DFT results

W₂MoN₃ (P-6m2), neutral missing Mo atom, 24 atoms per supercell, pure elements as reference by PBE (remark: doubtful: it includes the strain energy of another functional's geometry) => E_form -1.4 eV
TiNbGe₄(110) surface (F222), 4.3 Å slab by PBEsol => mean nearest-neighbour (NN) spacing 2.592 Å, slab thickness between the outermost nuclei 3.684 Å, shortest nearest-neighbor distance 2.550 Å
LiInTe₂(11-20) surface (P3m1), 9.0 Å slab by PBEsol => valence band maximum below the vacuum level 5.5 eV
ordered Si₀.₅Sn₀.₅ (Cm), neutral missing Si atom (site 2 of 5), 30-atom simulation cell by PBEsol => mean outward displacement of first-shell atoms from the defect site -0.384 Å, largest host-atom relaxation distance 1.735 Å
In₂NP(11-20) surface (R3m), 5.7 Å slab by SevenNet-l3i5 (machine-learned potential) => γ_surf 0.6 J/m2
Ge₃STe₂ (Cm) by AM05 => hole eff. mass (directional harmonic avg.) 0.070 mₑ
ordered GeS₀.₅Se₀.₅ (P2₁/m), sheet, thickness of 2 layers by HSE06@PBE => valence band maximum below the vacuum level 5.1 eV [observed: GeS0.5Se0.5 (alloy, Pnma): ionisation energy 5.6 eV (XPS)]
GeSi2O6 (C2), neutral Si vacancy, 36-atom cell, from the pure elements by MACE-MPA-0 (machine-learned potential) => E_form 15.5 eV
RuCoIrNiSi₈ (P2/m) by optB88-vdW => N(E) within ~0.4 eV of EF 0.356 states/eV per atom
ordered CdSe₀.₅Te₀.₅(11-20) surface (R3m), 8.9 Å slab by vdW-DF => valence band maximum below the vacuum level 5.5 eV
CoAgAl2 (P4/mmm), (110) surface, 8.2 Å film by PBE => γ_surf 1.4 J/m2
YScTaNbO₈ (P2) by r2SCAN (remark: doubtful: it includes the strain energy of another functional's geometry) => formation energy -3.5 eV per atom
Cd₅HgS₆ (Cm), neutral missing Cd atom (site 3 of 5), 24-atom simulation cell by PBEsol (remark: doubtful) => total spin magnetic moment of the cell 0.289 μ_B, largest local spin magnetic moment μ_spin 0.048 μ_B
ordered ZnS₀.₇₅Te₀.₂₅ (Amm2) by PBE => mean atomic volume 22 Å^3/atom
ordered Mg₀.₅Zn₀.₅Ga₂O₄ (F-43m), neutral missing Ga atom, 28-atom simulation cell by PBEsol => calculated maximum bandgap in the neighbourhood of the Fermi energy 2.333 eV, calculated HOMO-LUMO gap 0.000 eV [observed: undoped Mg0.5Zn0.5Ga2O4 (alloy, spinel, Fd-3m): optical gap 4.75 eV (single crystal, optical absorption)]
In₃PAs₂ (C2) by LDA => lowest zone-center optical phonon frequency (negative if imaginary) 53.51 cm-1
osbornite (TiN), (001) facet, 10.6 Å slab by PET-OMat-S (machine-learned potential) => γ_surf 1.1 J/m2
MoSiC₂ (R3m) by PBE => lowest zone-center optical phonon frequency (negative if imaginary) 140.0 cm-1
MnIrB4 (Pmm2) by PET-OMat-S (machine-learned potential) (remark: without LO-TO splitting) => highest phonon wavenumber at q = 0 (without LO–TO splitting) 910 cm-1
θ-Al2O3 (C2/m), (100) surface, 11.5 Å film by PBEsol => valence band maximum below the vacuum level 7.0 eV
ordered Ga₀.₄Al₀.₆As₀.₄Sb₀.₆(010) surface (Cm), 8.5 Å slab by PBE => calculated smallest direct gap 0.913 eV
ordered CaSn₀.₅Ge₀.₅(010) surface (Amm2), 7.1 Å slab by PBE => mean nearest-neighbour (NN) spacing 2.906 Å, slab thickness between the outermost nuclei 5.125 Å, shortest nearest-neighbor distance 2.703 Å
ScTaGaAl, (110) film, approximately 7 Å thick, indexed in the unit cell of the ordered structure by PBEsol => N(E) within ~0.2 eV of EF 0.944 states/eV per atom
Mg₂Pd₃O₈ (P6₃mc) by PBEsol0 => calculated maximum bandgap in the neighbourhood of the Fermi energy 3.241 eV, calculated HOMO-LUMO gap 3.241 eV